[PBEsol] FeCoNi2 (Pmmm), on the lattice of FeCoPt2: mean distance to the nearest neighbour = 2.617 Å, mean distance from the Ni site to its 12 nearest neighbours = 2.652 Å
[SCAN] YScAl4N6 (Cm): mean electron mass = 0.44 m_e
[PET-OMat-S (machine-learned potential)] ZrTi2N3 (Immm), -0.5% biaxial strain in the (010) plane: energy relative to the unstrained cell = 0.787 meV/atom, mean in-plane stress, positive in tension = -2.458 GPa
[PBEsol] cubic Mo4GaSe8: net moment = 0.06 μB/atom
[GFN1-xTB (tight binding)] Ge5 Si4 Sn1 (R3m): volume = 24.0 Å³/atom
[r2SCAN] SrNiOTe (Cmcm) (remark: doubtful: it includes the strain energy of another functional's geometry): energy of formation = -1.28 eV/atom
[PBEsol] Al4 P2 Se1 Te1 (Fmm2), under an applied pressure of 1.5 GPa: volume = 20.0 Å³/atom
[PET-MAD-S 1.6 (machine-learned potential)] TiTa2NbC4 (P2/m), -0.75% biaxial strain in the (001) plane: energy relative to the unstrained cell = 1.677 meV/atom, mean in-plane stress, positive in tension = -3.320 GPa
[GW (G0W0@PBEsol)] Bi1 Co2 Sb1 Zr2 (R3m): theoretical band gap = 1.18 eV
[PBEsol] Cu6 Ir3 Pt1 (P-6m2): volume = 12.9 Å³/atom
[HSE06] Ge1 N2 Si1 (P3m1): theoretical band gap = 2.13 eV
[PBE+D3(BJ)] Bi1 Cl2 Pr1 Se2 (P4mm): largest spin moment on one atom = 1.916 μB
[HSE06@PBE] Al3 Lu1 O6 (R3): theoretical band gap = 7.06 eV
[PBE] Ge5 Ni8 Si3 (Pm), [100], [010] shear strain component = +4.5%: density of states within about 0.4 eV of the Fermi level = 0.317 states/eV per atom, energy relative to the unstrained cell = 9.239 meV/atom, shear stress = 4.947 GPa
[LDA] alpha-Sn2P2O7 (P21/c), -0.5% biaxial strain in the (001) plane: volume = 14.3 Å³/atom; vs experimental value: unstrained Sn2P2O7 (P-1): volume 15.19 Å³/atom (293 K, diffraction)
[PBEsol] Bi1 Cl6 Cs2 Li1 (Fm-3m), under an applied pressure of 4 GPa: theoretical smallest direct gap = 4.012 eV
[PBEsol] B1 Ga1 K2 O4 (F-43m) (remark: without LO-TO splitting): top optical phonon = 1021 cm-1
[GFN1-xTB (tight binding)] Al1 Ga3 P3 Sb1 (Amm2): shear modulus (Hill average) = 33.38 GPa, Young's modulus (Hill average) = 85.96 GPa, Poisson's ratio (Hill average) = 0.287, Vickers hardness (empirical estimate) = 5.041 GPa, longitudinal speed of sound in a polycrystal = 5.285 km/s, transverse speed of sound in a polycrystal = 2.886 km/s
[PBEsol] C2 Nb1 Ta1 (Pmm2): density of states within about 0.2 eV of the Fermi level = 0.805 states/eV per atom, mean Fermi velocity = 3.512 10⁵ m/s, shear modulus (Hill average) = 125.2 GPa, Young's modulus (Hill average) = 329.6 GPa, Poisson's ratio (Hill average) = 0.316, longitudinal speed of sound in a polycrystal = 6.535 km/s
[PBE] N2 O1 Zr2 (P1), -4.5% uniaxial strain parallel to [001]: volume = 12.7 Å³/atom
[PBE0] Na2FeO3 (Cmc21), +1% biaxial strain in the (001) plane, other dimensions held: net moment = 0.00 μB/atom
[PBEsol] C2 Hf1 Zr1 (R-3m), biaxial ε_∥ = -1.2%, (0001) plane: strain normal to the (0001) plane = 0.709 %
[PBEsol] Co2 Ge2 Pd4 Si1 (Pm): density of states within about 0.2 eV of the Fermi level = 0.610 states/eV per atom, spin polarisation near the Fermi level = -44.96 %, largest spin moment on one atom = 1.093 μB
[MACE-MPA-0 (machine-learned potential)] Ba2 Cu1 O6 Te1 (I4/mmm), biaxial ε_∥ = +2%, (110) plane (remark: doubtful: it relaxed to a cell whose proportions differ from the given one's by over 8%): energy relative to the unstrained cell = 4.490 meV/atom, mean in-plane stress, positive in tension = 2.412 GPa